When Na2GeBr2Cl2 (Cmmm) (+1% uniaxial strain along [010]) is calculated with GGA-PBEsol (remark: without LO-TO splitting), the highest Γ-point phonon frequency is 211 cm⁻¹.
We ran r2SCAN meta-GGA on InAl3AsSb3 (No. 8) (at 3 GPa) and found that its lowest ω_opt(Γ) (< 0 if imaginary) is 37.16 cm⁻¹.
When AlPOTe2Se (P1) is calculated with r2SCAN+D3(BJ) (remark: doubtful), the mean high-frequency relative permittivity is 6.105 and the directionally averaged long-wavelength refractive index is 2.471.
When ZnS (No. 156) (+2% biaxial strain in the (11-20) plane) is calculated with GGA-PBEsol, the V/N is 19.7 Å³ per atom. In experiments on unstrained ZnS (10-layer polytype, P63mc), the volume is 19.76 Å³/atom (diffraction).
We ran B3LYP on CuCdHgAs2O8 (No. 1) and found that its net spin moment is 0.08 Bohr magnetons per atom.
We ran GGA-PBEsol on MgZn2SeTe2 (No. 156) and found that its reciprocal of the direction-averaged inverse hole effective mass is 0.244 mₑ, its isotropic shear modulus μ (Hill approximation) is 19.09 GPa, its VRH-averaged elastic modulus E is 50.59 GPa, its second-order elastic constant C11 is 77.00 GPa and its second-order elastic constant C12 is 33.69 GPa.
We ran r2SCAN meta-GGA on Sr2Pt2Cd (No. 71) and found that its formation energy is -0.81 eV atom⁻¹.
We ran OFR2 on V2Pt3Pd (No. 25) and found that its density of states within about 0.4 eV of the Fermi energy is 0.720 states/eV per atom.
We ran BEEF-vdW on Ti5Pt3 (No. 65) and found that its density of states within about 0.2 eV of the Fermi energy is 1.411 states/eV per atom.
When Zr2PtNiGe2 (No. 115) is calculated with DFT-LDA, the calculated electronic band gap is 0.40 eV.
We ran r2SCAN meta-GGA on Cs2Rb2BeAs2 (No. 166) and found that its reciprocal of the direction-averaged inverse hole effective mass is 1.478 mₑ and its maximum zone-centre phonon frequency ω_max of the modelled cell is 781.4 cm⁻¹.
We ran HSE06 hybrid DFT on Cu3Au-type MnNi3 (+2% uniaxial strain along [001]) and found that its lowest ω_opt(Γ) (< 0 if imaginary) is 200.3 cm⁻¹.